Simulation summary

Crystal	Symmetry	Theory	Result	expt.
D03 Fe3Ge	-	r²SCAN	a-axis lattice constant 5.752 angstrom; D_calc 8.382 g cm⁻³; average nearest-neighbor distance 2.491 angstrom; shortest Fe–neighbor distance in the first coordination shell 2.491 angstrom; d_max from Fe to its first coordination shell 2.491 angstrom	Fe3Ge (Fm-3m): a = 5.77 Å (nanostructure, HAADF-STEM)
Na2AlGaSe4	I-42m	r²SCAN	a-axis lattice constant 7.628 angstrom; lattice constant c 6.362 angstrom; D_calc 4.114 g cm⁻³; average nearest-neighbor distance 2.607 angstrom	-